Calculated properties

## GeB39As37Te (P3), (10-11) surface
DFT-r2SCAN results
surface energy: 1.7 J/m²

## cubic CoScTiZn (F-43m)
DFT-r2SCAN results
largest atomic moment: 1.65 μB
magnetisation: 0.04 T
size of the spin polarisation at Fermi level: 13 %

## monoclinic CrO4Ta (P2/m)
r²SCAN+U results
bulk modulus: 130 GPa
experimental value: CrO4Ta (alloy, P42/mnm): bulk modulus = 181 GPa

## cubic K2O12TiW3 (Pn-3m)
r²SCAN+U results
magnetic moment: 0.0 μB per atom

## BiTaO4 (P-1), (001) surface
DFT-r2SCAN results
surface energy: 0.7 J/m²

## monoclinic LaNbO4 (P21/c)
DFT-r2SCAN results
bulk modulus: 129 GPa
experimental value: LaNbO4 (C2/c): bulk modulus = 111 GPa (high-pressure study to 3.3 GPa)

## orthorhombic O12Sn5Ti (Cmmm), temperature: 300
Boltzmann equation in PET-MAD, on a structure that the potential relaxed and DFT didn't results
mean lattice thermal conductivity at 300 K by the Boltzmann equation in a learned potential: 22.35 W/(m K)
lattice thermal conductivity in its best direction at 300 K by the Boltzmann equation in a learned potential: 26.88 W/(m K)
lattice thermal conductivity in its worst direction at 300 K by the Boltzmann equation in a learned potential: 19.35 W/(m K)
ratio of the best direction's lattice thermal conductivity to the worst's at 300 K by the Boltzmann equation in a learned potential: 1.39
mean lattice thermal conductivity with one isotope of each element at 300 K by the Boltzmann equation in a learned potential: 23.05 W/(m K)
mean width of the phonons, as a share of their frequency, at 300 K by the Boltzmann equation in a learned potential: 1.10 %

## PbSnIr2O6 (P63/m), (0001) surface
DFT-r2SCAN results
surface energy: 0.4 J/m²

## triclinic KO8SbW2 (P1)
DFT-r2SCAN results
bulk modulus: 29 GPa

## triclinic Al4O11Y4 (112) (P1)
DFT-r2SCAN results
surface energy: 1.6 J/m²

## orthorhombic Ba3Br2SiTe4 (Cmc21)
DFT-r2SCAN results
density: 4.51 g/cm³
energy above competing phases: 19 meV/atom
cohesive energy: 3.90 eV/atom

## rhombohedral ordered MgSe0.5S0.5 (R-3m)
DFT-r2SCAN results
bulk modulus: 72 GPa